compound, symmetry, case, functional, remark, result, experiment
titanium(IV) telluride (TiTe2), Fd-3m, -, LDA, -, DOS near EF (about ±0.4 eV) 0.518 states/eV per atom, -
HfNbC2, P4/mmm, -, BLYP, -, DOS near EF (about ±0.4 eV) 0.304 states/eV per atom, -
V2S2SeTe, P3m1, -, PBE+D3(BJ), -, DOS near EF (about ±0.4 eV) 0.578 states/eV per atom; spin polarization ratio near the Fermi energy -24.77 %; maximum spin magnetic moment on a single atom 0.828 μ_B, -
Al5BN3Sb3, Cm, at a pressure of 3 GPa, PBE, doubtful, DOS near EF (about ±0.4 eV) 0.203 states/eV per atom, -
Sc5PtSb3, P63/mcm, -, LAK, -, DOS near EF (about ±0.4 eV) 0.801 states/eV per atom, -
Hf2CN, C2/m, uniaxial strain ∥ [100]: -1%, PBE, -, DOS near EF (about ±0.4 eV) 0.199 states/eV per atom, -
Pt5Pd3Si8, Pm, -, LAK, -, DOS near EF (about ±0.4 eV) 0.233 states/eV per atom, -
Mo3TaS6Se2, P3m1, -1.5% biaxial strain in the (0001) plane, PBE+D3(BJ), -, DOS near EF (about ±0.4 eV) 0.183 states/eV per atom; E_strained − E_unstrained 7.168 meV/atom; mean biaxial stress (tension positive) -4.103 GPa, -
WMo2N3, P-3m1, -, LDA, -, DOS near EF (about ±0.4 eV) 0.452 states/eV per atom, -
Au5PdSn6, P-3m1, -, PBEsol, -, DOS near EF (about ±0.4 eV) 0.367 states/eV per atom, -
Au2CuSn3, P-3m1, uniaxial strain ∥ [1-100]: -2%, PBE, -, DOS near EF (about ±0.4 eV) 0.339 states/eV per atom, -
MnS2, Fd-3m, no spin, r2SCAN+rVV10, -, DOS near EF (about ±0.4 eV) 1.349 states/eV per atom, -
HfVSe4, P-3m1, +2% (0001) biaxial strain, PBE, -, DOS near EF (about ±0.4 eV) 0.466 states/eV per atom; spin polarization ratio near the Fermi energy 70.15 %; maximum spin magnetic moment on a single atom 1.644 μ_B, -
Si6CGe5, P3m1, at a pressure of 6 GPa, PBE, -, DOS near EF (about ±0.4 eV) 0.088 states/eV per atom, -
tantalum(IV) sulfide (TaS2), P63mc, in the TaSe2 lattice, PBE+D3(BJ), doubtful, DOS near EF (about ±0.4 eV) 0.647 states/eV per atom, -
W3MoB8, P3m1, [11-20]–[1-100] shear strain: +3.38%, optB86b-vdW, -, DOS near EF (about ±0.4 eV) 0.283 states/eV per atom, -
Hf2Nb2Mo2C5, Cm, "(001) plane strained biaxially by +1.6%, remaining dimensions unchanged", PBEsol, -, DOS near EF (about ±0.4 eV) 0.356 states/eV per atom; E_strained − E_unstrained 10.52 meV/atom; mean biaxial stress (tension positive) 8.537 GPa, -
CuMnSb, I-4m2, -, PBE, -, DOS near EF (about ±0.4 eV) 0.376 states/eV per atom; maximum spin magnetic moment on a single atom 3.941 μ_B, "CuMnSb (cubic half-Heusler, F-43m): ordered moment = 3.95 μB (for Mn)"
MgMn6Sn6, P6/mmm, -, RPBE, -, DOS near EF (about ±0.4 eV) 0.600 states/eV per atom; spin polarization ratio near the Fermi energy -23.19 %; maximum spin magnetic moment on a single atom 2.533 μ_B, "ordered moment = 2.32 μB (powder, for Mn, 2 K, neutron diffraction)"
cubic titanium(III) fluoride, -, -, PBEsol, -, DOS near EF (about ±0.4 eV) 0.516 states/eV per atom; spin polarization ratio near the Fermi energy 91.26 %; highest Γ-point phonon frequency of the simulation cell 524.7 cm⁻¹; maximum spin magnetic moment on a single atom 0.822 μ_B, -
SrGeSb, R3, -, PBEsol, -, DOS near EF (about ±0.4 eV) 0.437 states/eV per atom, -
Ta2As3, Pnma, -, PBEsol, -, DOS near EF (about ±0.4 eV) 0.481 states/eV per atom, -
Ba2La2CdO6, I4/mmm, -, vdW-DF-C09, -, DOS near EF (about ±0.4 eV) 0.070 states/eV per atom, -
In3Al3N5P, P3m1, -, r2SCAN, -, DOS near EF (about ±0.4 eV) 0.097 states/eV per atom, -